HSE06 run on Mg3ZnO4 [Imm2] finished: calculated widest gap near the Fermi level = 3.882 eV, calculated gap between filled and empty levels = 3.882 eV
vdW-DF3-opt2 run on ordered Hf0.75Zr0.25S0.5Se1.5 [P3m1], neutral V_Se center (site 6 of 6), 36-atom supercell finished: calculated widest gap near the Fermi level = 0.249 eV, calculated gap between filled and empty levels = 0.000 eV
r2SCAN+SOC run on IrRhZn4Si2(11-20) [P-6m2], 4.0 Å thin film finished: work function = 4.71 eV
r2SCAN+rVV10 run on MgPtIn4 [I4/mcm], Ni_Pt center, 1/4 substitution finished: substitution energy = 1.47 eV
r2SCAN run on Mn3PtN [P-4m2], neutral V_Mn center (site 1 of 2), 40-atom supercell finished: density of states within about 0.4 eV of the Fermi level = 0.416 states/eV per atom, spin polarisation near the Fermi level = -1.09 %, net spin moment of the cell = 5.309 μB, largest spin moment on one atom = 3.538 μB
WC run on Fe6SiSnGe [P-6] finished: volume = 12.7 Å³/atom
optPBE-vdW run on tetragonal Cs2AgF4(0 0 1), 14.4 Å thin film (remark: doubtful: it includes the strain energy of another functional's geometry) finished: surface energy = 0.23 J/m2
PBEsol run on orthorhombic GdF3 finished: net magnetic moment = 1.75 μB/atom; vs experiment: saturation moment per atom = 1.75 μB (powder, 2 K, VSM magnetometry)
r2SCAN run on AuCu5(10-10) [P-62m], 11.7 Å thin film finished: mean distance to the nearest neighbour = 2.504 Å, distance between the film's outermost nuclei = 10.22 Å, shortest distance between two atoms = 2.421 Å
HISS+SOC run on ScZrTaO6 [P42nm] finished: calculated smallest direct gap = 5.868 eV, hole mass (harmonic mean over directions) = 1.797 m_e
PBEsol run on Ta2Co3Si(10-10) [P63/mmc], 8.3 Å thin film finished: surface energy = 3.32 J/m2
PBEsol run on Ti5Rh4Pt(1 1 0) [P4/mmm], 6.1 Å thin film finished: work function = 4.38 eV